First-principles data

[PBEsol on HSE06 bands + spin-orbit coupling] trigonal GaBP2 (space group P3m1, no. 156), +1.6% biaxial strain in the (10-10) plane (remark: doubtful): electron mobility at 300 K (normal to the strained plane) = 358.3 cm²/(V s)
[SevenNet-0+D3(BJ) (machine-learned potential)] antimonselite (Sb2Se3) (remark: without LO-TO splitting): highest zone-center phonon frequency = 193 cm-1; vs measured: highest zone-centre phonon = 213 cm⁻¹ (at 300 K, by Raman spectroscopy, on a single crystal)
[PET-OMat-S (machine-learned potential)] cubic IrPdCuAl (space group F-43m, no. 216): formation energy = -0.51 eV/atom
[EV93] monoclinic BaSrTiS4 (space group P21/m, no. 11): mean electron effective mass = 2.04 m_e